Calculated properties

perovskite O3SrV, under 12 GPa / DFT-r2SCAN (remark: doubtful) / total magnetic moment per atom: 0.2 μB per atom
Co3Pd in Imm2, #44, alternating spin-up and spin-down (100) planes / DFT (LDA) / total magnetic moment per atom: 0.0 μB per atom
vanadium monotelluride (VTe) in Cmcm, #63, in the unit cell of VSe / DFT-HSE06 / total magnetic moment per atom: 0.0 μB per atom
EuIn2As2 in P63/mmc, +2% uniaxial strain along [1-100] / PBE+D3(BJ)+U / total magnetic moment per atom: 1.4 μB per atom [experimental value: unstrained EuIn2As2 (P63/mmc): saturation moment per atom 1.38 μB (single crystal, in a saturating field, 2 K, magnetization isotherm)]
D03 Fe3Ga in Fm-3m, #225 / WC / total magnetic moment per atom: 1.5 μB per atom
L10 FePd / DFT (LDA) / total magnetic moment per atom: 1.6 μB per atom [experimental value: Fe0.5Pd0.5 (alloy, Fm-3m): saturation moment per atom 1.586 μB]
CoFe2Ni in P4/mmm, #123, +0.5% equibiaxial strain in (001) / PW91 / total magnetic moment per atom: 1.9 μB per atom
K2NiO6Se2 in R-3m, #166 / PBE+U / total magnetic moment per atom: 0.0 μB per atom
CoF4Li in P2_1/c, #14, alternating spin-up and spin-down (001) planes / HSEsol / total magnetic moment per atom: 0.0 μB per atom
Cr4MgMn7O16 in C2, #5 / PBE+U / total magnetic moment per atom: 0.2 μB per atom
Al8Ni3O17Rb in R3m, #160 / PBE+U / total magnetic moment per atom: 0.1 μB per atom
CaCoO2 in P4/mmm / HSEsol / total magnetic moment per atom: 0.6 μB per atom
Fe5Co4Ni in Cmmm, +2.4% biaxial strain in the (001) plane / RPBE / total magnetic moment per atom: 2.2 μB per atom [experimental value: unstrained Fe5Co4Ni (alloy, Im-3m): saturation moment per atom 2.126 μB (300 K, VSM saturation at room temperature)]
HfSe4V, 2D slab, +4% in-plane biaxial strain / DFT (LDA) / total magnetic moment per atom: 0.2 μB per atom
ilmenite-type MnGeO3 in R-3, +0.8% biaxial strain in the (0001) plane / DFT-PBE / total magnetic moment per atom: 0.0 μB per atom
DyPtBi in F-43m, +3.6% biaxial strain in the (001) plane / DFT-PBEsol / total magnetic moment per atom: 1.6 μB per atom